crystal & symmetry & case & functional & remark & result & measured \\
\hline
ordered Ba0.5Sr0.5In2O4 & No. 6 & external pressure of 4 GPa & DFT (r2SCAN) & - & unit-cell edge length a 6.290 Å; unit-cell edge length b 4.276 Å; unit-cell parameter c 7.875 Å; mass density 6.494 g/cm³; mean nearest-neighbor separation 2.209 Å; distance from oxygen to the closest atom in its first coordination shell 2.141 Å & - \\
C36H22Br3N10 & No. 2 & - & r²SCAN+D3(BJ) & - & unit-cell edge length a 7.060 Å; unit-cell edge length b 7.646 Å; unit-cell parameter c 17.16 Å; mass density 1.647 g/cm³; mean nearest-neighbor separation 1.200 Å; distance from nitrogen to the closest atom in its first coordination shell 1.159 Å & a = 7.238 Å (single crystal, 293 K, single-crystal X-ray diffraction, on the paper's own axes) \\
CoNi7Si2Ge2 & No. 6 & (010) plane strained biaxially by -2% & DFT (r2SCAN) & - & unit-cell edge length a 4.964 Å; unit-cell edge length b 3.773 Å; unit-cell parameter c 6.960 Å; mass density 8.550 g/cm³; mean nearest-neighbor separation 2.307 Å; distance from germanium to the closest atom in its first coordination shell 2.298 Å & - \\
Lu6Se5 & No. 12 & - & DFT (r2SCAN) & - & unit-cell edge length a 6.806 Å; unit-cell edge length b 11.78 Å; unit-cell parameter c 6.793 Å; mass density 9.385 g/cm³; mean nearest-neighbor separation 2.784 Å; β (conventional cell) 110.1 degrees & - \\
V3CAs & No. 63 & - & DFT (r2SCAN) & - & unit-cell edge length a 3.134 Å; unit-cell edge length b 10.02 Å; unit-cell parameter c 7.631 Å; mass density 6.645 g/cm³; mean nearest-neighbor separation 2.110 Å & a = 3.128, b = 10.14, c = 7.699 Å (diffraction, on the paper's own axes) \\
Ba2TlPCl2 & No. 187 & - & DFT (r2SCAN) & - & unit-cell edge length a 4.498 Å; unit-cell parameter c 11.94 Å; mass density 4.613 g/cm³; mean nearest-neighbor separation 3.214 Å; distance from barium to the closest atom in its first coordination shell 3.161 Å; distance from Ba to its farthest first-shell neighbor 3.605 Å & - \\
CO2 & No. 136 & external pressure of 1 GPa & HSE06+D3 & doubtful: two programs disagree under rVV10 & unit-cell edge length a 4.187 Å; change in cell volume -9.242 % & - \\
Sc4CoAg3 & No. 123 & +2.4% uniaxial deformation along [001] & DFT-PBEsol & - & unit-cell edge length a 3.188 Å; unit-cell parameter c 14.31 Å; mass density 6.420 g/cm³; mean nearest-neighbor separation 2.847 Å; distance from cobalt to the closest atom in its first coordination shell 2.708 Å; distance from Co to its farthest first-shell neighbor 2.708 Å & - \\
VCu3 & P63/mmc & - & DFT (r2SCAN) & - & unit-cell edge length a 5.248 Å; unit-cell parameter c 4.168 Å; mass density 8.069 g/cm³; mean nearest-neighbor separation 2.568 Å & - \\
La2AlSi & No. 38 & (010) plane strained biaxially by -1.5% & DFT (r2SCAN) & - & unit-cell edge length a 6.848 Å; unit-cell edge length b 4.705 Å; unit-cell parameter c 13.38 Å; mass density 5.127 g/cm³; mean nearest-neighbor separation 2.873 Å; distance from aluminum to the closest atom in its first coordination shell 2.602 Å & - \\
HfSn4S8Se2 & No. 12 & (001) plane strained biaxially by -1.5% & r²SCAN+D3(BJ) & - & unit-cell edge length a 22.57 Å; unit-cell edge length b 3.620 Å; unit-cell parameter c 8.851 Å; mass density 5.070 g/cm³; mean nearest-neighbor separation 2.564 Å; distance from selenium to the closest atom in its first coordination shell 2.657 Å & - \\
K2SrCd2Te4 & No. 12 & - & hybrid DFT (HSE06) & - & unit-cell edge length a 17.59 Å; unit-cell edge length b 4.632 Å; unit-cell parameter c 8.732 Å; mass density 4.481 g/cm³; mean nearest-neighbor separation 3.060 Å; β (conventional cell) 110.2 degrees & - \\
ordered Ba0.5Sr0.5Cl2 & No. 123 & - & hybrid DFT (HSE06) & - & unit-cell edge length a 5.068 Å; unit-cell parameter c 7.206 Å; mass density 3.290 g/cm³; mean nearest-neighbor separation 3.082 Å; distance from barium to the closest atom in its first coordination shell 3.151 Å; distance from Ba to its farthest first-shell neighbor 3.151 Å & - \\
C6H16I2N2Pd & C2/c & at 3 GPa & r²SCAN+rVV10 & - & unit-cell edge length a 7.541 Å; unit-cell edge length b 14.21 Å; unit-cell parameter c 9.791 Å; mass density 3.161 g/cm³; mean nearest-neighbor separation 1.266 Å; distance from palladium to the closest atom in its first coordination shell 2.107 Å & C6H16I2N2Pd (C2/c): a = 7.927, b = 14.691, c = 10.531 Å (single crystal, 100 K, single-crystal X-ray diffraction, on the paper's own axes) \\
PSF3 & Pmn21 & at 8 GPa & HSE06+D3 & - & unit-cell edge length a 5.786 Å; unit-cell edge length b 5.485 Å; unit-cell parameter c 4.329 Å; mass density 2.901 g/cm³; mean nearest-neighbor separation 1.592 Å & - \\
Pt5NiPdSi2 & No. 119 & (001) plane strained biaxially by +1% & DFT (r2SCAN) & - & unit-cell edge length a 3.927 Å; unit-cell parameter c 18.60 Å; mass density 13.86 g/cm³; mean nearest-neighbor separation 2.433 Å; distance from silicon to the closest atom in its first coordination shell 2.386 Å; distance from Si to its farthest first-shell neighbor 2.416 Å & - \\
FeIr4 & C2/m & -1% biaxial strain in the (001) plane & DFT-PBEsol & - & unit-cell edge length a 8.356 Å; unit-cell edge length b 3.751 Å; unit-cell parameter c 5.945 Å; mass density 20.54 g/cm³; mean nearest-neighbor separation 2.633 Å; distance from iron to the closest atom in its first coordination shell 2.635 Å & - \\
Ba2RuFeO6 & No. 225 & - & DFT (r2SCAN) & - & unit-cell edge length a 8.035 Å; mass density 6.755 g/cm³; mean nearest-neighbor separation 2.158 Å; distance from barium to the closest atom in its first coordination shell 2.841 Å; distance from Ba to its farthest first-shell neighbor 2.841 Å & - \\
PtPd2Al & No. 69 & -1% uniaxial deformation along [100] & DFT (r2SCAN) & - & unit-cell edge length a 7.488 Å; unit-cell edge length b 7.759 Å; unit-cell parameter c 8.069 Å; mass density 12.32 g/cm³; mean nearest-neighbor separation 2.560 Å; distance from palladium to the closest atom in its first coordination shell 2.513 Å & - \\
Al5N3PAs & No. 44 & (010) plane strained biaxially by +0.5% & DFT (r2SCAN) & - & unit-cell edge length a 3.488 Å; unit-cell edge length b 3.458 Å; unit-cell parameter c 23.45 Å; mass density 3.321 g/cm³; mean nearest-neighbor separation 2.068 Å; distance from arsenic to the closest atom in its first coordination shell 2.346 Å & - \\
Ti5Si & No. 155 & external pressure of 7.5 GPa & DFT (r2SCAN) & - & unit-cell edge length a 4.937 Å; unit-cell parameter c 13.09 Å; mass density 4.821 g/cm³; mean nearest-neighbor separation 2.682 Å; distance from silicon to the closest atom in its first coordination shell 2.657 Å; distance from Si to its farthest first-shell neighbor 2.858 Å & - \\
Cd2SnSe3S & No. 8 & +3.6% uniaxial deformation along [001] & hybrid DFT (HSE06) & - & unit-cell edge length a 8.661 Å; unit-cell edge length b 8.435 Å; unit-cell parameter c 7.239 Å; mass density 4.854 g/cm³; mean nearest-neighbor separation 2.513 Å; distance from cadmium to the closest atom in its first coordination shell 2.570 Å & - \\
La6In2N & No. 225 & - & DFT-PBEsol & - & unit-cell edge length a 10.09 Å; mass density 6.957 g/cm³; mean nearest-neighbor separation 2.715 Å & - \\
WTiIr2O8 & No. 35 & (100) plane strained biaxially by -1% & DFT (r2SCAN) & - & unit-cell edge length a 6.663 Å; unit-cell edge length b 6.653 Å; unit-cell parameter c 5.856 Å; mass density 9.518 g/cm³; mean nearest-neighbor separation 1.922 Å; distance from oxygen to the closest atom in its first coordination shell 1.866 Å & - \\